Calculated properties

- orthorhombic B₄MoSi in Immm, no. 71: PBEsol volume per atom 8.6 Å^3/atom
- tetragonal CoNb₄PdTi₆ in I4/mmm, no. 139: r²SCAN volume per atom 16.3 Å^3/atom
- rhombohedral La₂MgO₆Zr in R3, no. 146: PBEsol volume per atom 13.1 Å^3/atom
- tetragonal Ni₂PdRuSi₈ in P4/mmm, no. 123: mBEEF volume per atom 13.9 Å^3/atom
- Sr4PoS3 in Pm-3m: PBEsol volume per atom 29.9 Å^3/atom
- tetragonal Ag₂MgSe₄Sn in P4̄2m, no. 111, -1.5% uniaxial strain along [001]: PET-MAD-S 1.6 (machine-learned potential) volume per atom 27.3 Å^3/atom
- rhombohedral AlBaCu₂ in R3m, no. 160: SevenNet-l3i5 (machine-learned potential) volume per atom 23.7 Å^3/atom
- orthorhombic TiZr in Pmma, no. 51: PET-OMat-S (machine-learned potential) volume per atom 20.3 Å^3/atom
- tetragonal GeRu₃SiZn in I4/mmm, no. 139: PBEsol volume per atom 13.0 Å^3/atom
- Rb2LiIrCl6 in I4/m: HSE06 (remark: doubtful) volume per atom 24.8 Å^3/atom
- L12 GePt₃: r²SCAN volume per atom 15.2 Å^3/atom
- Hg6S5Te in P3m1: r²SCAN volume per atom 27.5 Å^3/atom
- IrRh2P3I5Cl in Cm: rVV10 volume per atom 25.7 Å^3/atom
- rhombohedral AgCo₂Sn₄ in R3̄m, no. 166: r²SCAN volume per atom 19.5 Å^3/atom
- orthorhombic GaHfVZn in F222, no. 22: PET-OMat-S (machine-learned potential) volume per atom 16.0 Å^3/atom
- LuAsO4 in I41/a: r²SCAN volume per atom 11.2 Å^3/atom; vs observed: LuAsO4 (I41/amd): volume 12.53 Å³/atom (diffraction)
- Na2PdO2 in Cmc21: r²SCAN+D3(BJ)-ATM volume per atom 12.7 Å^3/atom
- triclinic Br₂CaCl₂ in P1̄, no. 2: PET-MAD-S 1.6 (machine-learned potential) volume per atom 29.5 Å^3/atom
- orthorhombic Ba₄GeO₈Si in Pmn2₁, no. 31: r²SCAN+rVV10 volume per atom 16.2 Å^3/atom
- orthorhombic CoIrNbRu in Pmmm, no. 47: LDA volume per atom 13.4 Å^3/atom
- IrRh in I41/amd: LAK volume per atom 14.5 Å^3/atom
- In6As5N in P31m, -0.5% biaxial strain in the (10-10) plane: r²SCAN+D4 volume per atom 25.4 Å^3/atom
- orthorhombic AlS₄W in Cmmm, no. 65: HSE06 volume per atom 18.9 Å^3/atom
- fcc Ir in Fm-3m, -1.5% uniaxial strain along [111]: r²SCAN volume per atom 14.1 Å^3/atom; vs observed: unstrained Ir (Fm-3m): volume 14.15 Å³/atom (diffraction)
- trigonal GeO₆SiSn in P312, no. 149: SOGGA11 volume per atom 9.8 Å^3/atom
- Ba2MgCdAu4Zn2 in C222: HSE06 volume per atom 24.6 Å^3/atom
- Si3C in P-3m1: r²SCAN volume per atom 14.7 Å^3/atom
- wurtzite AlP, +0.8% biaxial strain in the (0001) plane: r²SCAN volume per atom 20.7 Å^3/atom
- orthorhombic AlCo₄GeIn₂ in Pmmm, no. 47, +3% biaxial strain in the (001) plane: r²SCAN volume per atom 13.9 Å^3/atom
- rhombohedral As₄Ga₃In₄P₃ in R3m, no. 160, -3% uniaxial strain along [0001]: PBEsol volume per atom 24.2 Å^3/atom
- monoclinic Cs₂F₄KTl in Cm, no. 8: r²SCAN volume per atom 24.7 Å^3/atom
- HgZn3STe3 in R3m: LDA volume per atom 26.6 Å^3/atom